Calculated properties

formula  space group  case  expt.  theory  remark  net moment [μB per atom]
trigonal AsBaMoO₆  P312, no. 149  -  -  PBEsol+U  -  0.11
trigonal Cl₆Cs₂Pu  P-3m1, no. 164  biaxially strained by +0.8% in the (11-20) plane  -  PBE0  -  0.44
2H-Te₂V  -  -  -  r2SCAN-L  -  0.33
hexagonal Co₃Ni₂Pd  P-6m2, no. 187  biaxially strained by -0.5% in the (11-20) plane  -  vdW-DF-C09  -  1.14
hexagonal AuGaMn  P6₃/mmc, no. 194  -  -  r2SCAN  -  1.39
orthorhombic B₂Mn₂Rh  Cmmm, no. 65  +4.5% shear deformation between [010] and [001]  -  LDA  -  0.95
tetragonal FeGe₃Mn₄  P4/mmm, no. 123  -  Mn0.8Fe0.2Ge0.6 (alloy, P63/mcm): saturation moment per atom = 1.312 μB (Sucksmith balance)  HSE06  -  2.42
hexagonal CMn₂Sb  P6₃/mmc, no. 194  cell parameters taken from Nb₂CSb  -  mBEEF  -  1.68
cubic Cu₄ErIn  F-43m, no. 216  -  -  PBEsol  -  0.45
Y2Mn2FeCoGe4  C222  -  -  TM  -  0.84
ZnMnSn  P4/nmm  -  -  TM  not the ground state  1.04
rhombohedral CoIr₃W₂  R-3m, no. 166  -  -  PBEsol+SOC  not the ground state  0.18
cubic Fe₄HfPd  F-43m, no. 216  +6.75% shear deformation between [110] and [001]  -  HSE06  -  1.75
Ba2EuCaMg2  I4/mmm  -  -  AM05+U  not the ground state  1.28
YCrF6  R-3  -4.5% biaxial strain in the (0001) plane, other dimensions held  -  WC  -  0.38
Sr3Fe2O5  Immm  at 2 GPa  -  r2SCAN  -  0.71